Simulation summary

crystal	space group	case	method	remark	calculated minimum vertical band gap [eV]	observed
BN	P-6m2	sheet, 1 layer	r²SCAN+rVV10	-	5.366	BN (hexagonal (layered), P63/mmc): smallest direct gap 6.42 eV (film, 300 K, photocurrent excitation spectroscopy)
Sc2Ge2S5	No. 164	2D sheet, 2 monolayers	GLLB-SC	-	1.616	-
(110)-oriented rock-salt strontium telluride surface	No. 225	9.4 Å slab	HSE06+D3(BJ)	-	2.568	bulk SrTe (Fm-3m): smallest direct gap 3.6 eV (optical spectroscopy)
(11-20)-oriented ferroelectric lithium niobate surface	No. 161	5.2 Å slab	HSE06@PBE	-	5.466	bulk LiNbO3 (R3c): smallest direct gap 4.12 eV (optical absorption)
(010)-oriented Pb4SSeTe2 surface	No. 12	4.4 Å slab	DFT-r2SCAN	-	1.686	-
Tl2O (thallium(I) oxide)	No. 166	-	DFT-PBEsol	-	0.355	-
In2SeS	No. 164	2D sheet, 2 monolayers	PBE+D3(BJ)	-	1.277	-
(110)-oriented tetragonal silicon disulfide surface	-	8.0 Å slab	HSE06@PBE	-	3.487	-
ZnTe (zinc telluride)	-	(10-10)-oriented film, around 11 Å in thickness	DFT-HSE06	-	2.578	-
Ta2Mo2O11	No. 166	2D sheet, 2 monolayers	HSE06@PBE	-	4.411	-
CdTeMoO6	P-421m	sheet, 1 layer	HSE06@PBE	-	4.836	bulk CdTeMoO6 (tetragonal, P-421m): band gap 3.59 eV
ScGaN2	P3m1	(11-20) surface, 5.0 Å film	DFT-HSE06	-	2.624	-
(010)-oriented Sc3In2GaN6 surface	No. 12	14.4 Å slab	DFT-HSE06	-	1.679	-
Sc2O3 (scandium oxide)	No. 12	(100) slab, 16.9 Å slab	DFT-HSE06	-	5.529	bulk Sc2O3 (Ia-3): band gap 6.0 eV (approximate)
Ga2TeSe	No. 160	2D sheet, 3 monolayers	HSE06@PBE	-	1.242	GaTe0.5Se0.5 (alloy, monoclinic, C2/m): band gap 1.8 eV (nanostructure, photoluminescence)
moganite (silica)	-	(001) slab, 13.7 Å slab	DFT (LDA)	-	2.082	bulk SiO2 (P42/mnm): optical gap 8.75 eV (single crystal, 290 K, optical absorption threshold)
(010)-oriented Sc3AlN4 surface	No. 12	7.8 Å slab	DFT-PBEsol	-	0.616	-
(110)-oriented zinc-blende indium antimonide surface	No. 216	11.5 Å slab	DFT-PBEsol	-	0.598	bulk InSb (ZnS type, F-43m): band gap 0.17 eV (298 K)
GeTe (germanium telluride)	-	(10-10)-oriented film, around 7 Å in thickness	DFT-PBEsol	doubtful: the gap is so narrow that the bands may be crossed or inverted	0.112	-
BiBr3 (bismuth bromide)	No. 12	2D sheet, 2 monolayers	PBE+D3(BJ)	-	2.872	-
GaPO4 (gallium phosphate)	No. 82	(100) slab, 7.4 Å slab	DFT-r2SCAN	-	3.773	bulk GaPO4 (P3121): band gap 7.1 eV
(010)-oriented AlGa2B3N6 surface	No. 8	12.9 Å slab	HSE03	doubtful: the cells may differ in a second way, such as a distortion that only some of them made, so their differences needn't come from the stated change	2.746	-
GeBi2Te4	No. 166	2D sheet, 2 monolayers	DFT-r2SCAN	-	0.844	bulk GeBi2Te4 (R-3m): band gap 0.23 eV
(001)-oriented rock-salt silver chloride surface	No. 225	5.5 Å slab	PBE0@PBE	-	4.599	bulk AgCl (Fm-3m): smallest direct gap 5.15 eV (single crystal, direct transition at zone centre)